| Compound | Space group | Case | expt. | Theory | Remark | Result |
|---|---|---|---|---|---|---|
| Al<sub>2</sub>GeSe | #122 | - | - | derived from HSE06, and from the study of doping limits (r2SCAN, against HSE06's band edges) | - | energy difference between the n-type and p-type doping limits 1.15 eV |
| Nb<sub>2</sub>OF<sub>8</sub> | #13 | - | - | r²SCAN | - | crystal density 3.36 g/cm^3; decomposition energy ΔE<sub>d</sub> (compound minus competing phases) 32 meV/atom; cohesion energy 5.34 eV per atom |
| KYP<sub>2</sub>O<sub>7</sub> (potassium yttrium pyrophosphate) | #63 | - | - | r²SCAN | - | separation between the STH level and the top of the valence band 2.70 eV; energy gain upon hole self-trapping 1.099 eV |
| Lu<sub>2</sub>SiO<sub>5</sub> (lutetium oxyorthosilicate) | #14 | - | Lu2SiO5 (C2/c): shear modulus 71 GPa (polycrystal, 295 K, impulse excitation), Young's modulus 176 GPa (polycrystal, 295 K, impulse excitation) | r2SCAN+rVV10 | - | shear modulus μ 54 GPa; modulus of elasticity 142 GPa |
| GaBe<sub>2</sub>Ti<sub>2</sub> | #127 | (211) surface plane | - | r²SCAN | - | E<sub>surf</sub> 2.4 J/m² |
| Nb<sub>8</sub>LuGd<sub>7</sub>O<sub>32</sub> | #5 | - | - | r²SCAN | the magnetic order is undecided | largest local moment 6.88 Bohr magnetons; spontaneous magnetization 0.13 T; energy advantage of parallel spin alignment over the best alternative arrangement -1 meV per magnetic atom |
| Bi4MnFe3O12 | P1 | (102) surface | - | HSE06, as a correction to r2SCAN+rVV10 | from the mean of two faces 0.7 eV apart | HSE06-calculated ionization energy (IE) 5.37 eV; electron affinity χ of the lowest-energy surface calculated with HSE06 2.76 eV |
| Cu<sub>2</sub>SmLiP<sub>2</sub> | #164 | - | - | r²SCAN | - | formation enthalpy -0.9 eV per atom |
| Ga<sub>2</sub>MgSiN<sub>4</sub> | #31 | - | - | DD-r2SCANH with spin-orbit coupling | - | smallest vertical gap relative to the band gap E<sub>g</sub>, both from DD-r2SCANH 0.08 eV |
| Ga<sub>7</sub>Gd<sub>24</sub>BO<sub>48</sub> | #8 | (11-1) surface plane | - | r²SCAN | may be polar | E<sub>surf</sub> 1.3 J/m² |
| FeZr31N32 | Pm-3m | - | - | r²SCAN | - | bulk modulus B 262 GPa |
| Lu2Ru2O7 | Fd-3m | interstitial Na | - | r2SCAN+U | - | Na binding energy (one added atom) -0.93 eV; voltage on addition of one Na atom -0.93 V; change in cell volume induced by one extra sodium atom 11.5 Å³; Na-induced change in net cell magnetic moment (one atom added) 1 Bohr magnetons |